DFT results

With PET-OMat-S (machine-learned potential), we obtain for Os<sub>4</sub>FeGa<sub>5</sub> (P4/mmm, No. 123) (biaxially strained by -0.8% in the (110) plane) a cell volume per atom of 14 Å³/atom.

With DFT (PBEsol), we obtain for ordered Hf<sub>2</sub>In<sub>0.5</sub>Ga<sub>0.5</sub>C (R-3m, No. 166) a cell volume per atom of 17 Å³/atom.

Calculations on Rh<sub>7</sub>Ni<sub>5</sub> (Pmm2, No. 25) with DFT (PBEsol) yield a cell volume per atom of 12 Å³/atom.

Calculations on Ti<sub>3</sub>Co<sub>2</sub>Cu (P-3m1, No. 164) with DFT (r2SCAN) yield a cell volume per atom of 14 Å³/atom.

When Te (P3121) is measured, the volume is 33.94 Å³/atom (diffraction). Calculations on tellurium (C2/c, No. 15) with rev-vdW-DF2 yield a cell volume per atom of 37 Å³/atom.

Calculations on PbGe3Te4 (Pm-3m) with DFT (PBEsol) yield a cell volume per atom of 28 Å³/atom.

Experiment gives Li2MoF6 (P42/mnm) a volume of 11.21 Å³/atom (diffraction). Calculations on lithium hexafluoromolybdate(IV) (P312, No. 149) with DFT (PBEsol) yield a cell volume per atom of 11 Å³/atom.

With GFN1-xTB (tight binding), we obtain for TaMo<sub>3</sub>Se<sub>8</sub> (Imm2, No. 44) (remark: doubtful: it relaxed to a cell whose proportions differ from the given one's by over 8%) a cell volume per atom of 20 Å³/atom.